Within r²SCAN, the HfSnO4 (010) surface [P21/c, #14] (4.8 Å thick film) is found to have an electron affinity of 5.15 eV.
Within GGA-PBEsol, a two-dimensional structure of GaSbTe3 (remark: doubtful) is found to have a vacuum work function of 4.92 eV.
A two-dimensional structure of ScVTe10 [Amm2, #38] (1L nanosheet) was studied in LDA (remark: doubtful), where its electronic density of states near the Fermi level (within about 0.2 eV) equals 0.398 states/eV per atom and its spin polarisation of the electronic states near the Fermi level equals 44.59 %.
the Mn2NiAu (110) surface [P4/mmm, #123] (8.3 Å thick film) was studied in GGA-PBE (remark: doubtful), where its spin polarisation of the electronic states near the Fermi level equals -41.20 %.
Within r²SCAN, a neutral As-site vacancy in ThCr2Si2-type BaPd2As2 (25-atom supercell) is found to have an electronic density of states near the Fermi level (within about 0.4 eV) of 0.443 states/eV per atom.
A (001) thin film of IrCo (thickness ≈ 9 Å, indexed as {311} in the underlying cubic cell, Ru substituted for the outermost Ir) was studied in GGA-PBEsol, where its vacuum work function equals 4.72 eV.
Al3Ga5N8 [I-4m2, #119] was studied in GGA-PBEsol, where its atomic volume equals 11.0 A^3/atom.
the LiSr2ReO6 (100) surface [I4/m, #87] (11.0 Å thick film) was studied in GGA-PBE, where its ionization potential (IP) equals 5.34 eV.
WSeTe [P-3m1, #164] was studied in rev-vdW-DF2, where its calculated band gap equals 0.62 eV.
the D022-TiGa3 (100) surface (5.7 Å thick film) was studied in GGA-PBE, where its ⟨d_NN⟩ equals 2.709 Å, its geometric slab thickness excluding atomic radii equals 3.957 Å and its minimum nearest-neighbour distance equals 2.658 Å.
A (110) film of IrCoAl2 (about 8 Å thick) was studied in GGA-PBEsol, where its unit-cell edge length a equals 4.130 Å, its unit-cell edge length b equals 5.840 Å, its ⟨d_NN⟩ equals 2.485 Å and its separation of the outermost nuclei along the surface normal equals 6.422 Å.
A two-dimensional structure of Al2PCl [Pmn21, #31] (1L nanosheet) was studied in r2SCAN+D3(BJ), where its ionization potential (IP) equals 6.29 eV.
the wurtzite GaP (10-10) surface [P63mc, #186] (13.4 Å thick film) was studied in r²SCAN, where its calculated minimum direct energy gap equals 1.822 eV. When GaP (P63mc) is measured, the band gap is 2.19 eV (nanostructure, film, 10 K, photoluminescence excitation).
the CaMgH4 (100) surface [P21/m, #11] (11.5 Å thick film) was studied in GGA-PBE, where its surface formation energy equals 0.70 J/m^2.
A neutral Pt-on-Br antisite defect in K2PtBr4 [P4/mmm, #123] (+2.4% biaxial epitaxial strain on (001) (ordered-phase indexing), 28-atom simulation cell) was studied in GGA-PBE, where its average displacement of first-nearest-neighbor atoms away from the defect site equals -0.077 Å and its maximum host-atom displacement equals 0.077 Å.
A neutral Ca-site vacancy in CaAl2CGe [P3m1, #156] (30 atoms per supercell, pure elements as reference) was studied in GGA-PBEsol (remark: doubtful: it includes the strain energy of another functional's geometry), where its defect formation energy equals 2.65 eV.